DFT results

[DFT-PBEsol] WMo7Ir5Pt3 [Pm, No. 6]: formation energy from the elements = -0.37 eV per atom
[DFT-PBEsol] LiPd [P-6m2, No. 187], (10-10) plane strained biaxially by +1.5%: cell volume per atom = 13.8 Å^3/atom; vs experiment: unstrained LiPd (P-6m2): volume 13.76 Å³/atom (diffraction)
[DFT-r2SCAN] Mo2RhNiAl4 [R-3m, No. 166]: DOS within ~0.2 eV of E_F = 0.926 states/eV per atom
[EAM (force field)] L12 Pt3Fe [Pm-3m, No. 221] (remark: not the ground state): B_0 = 275 GPa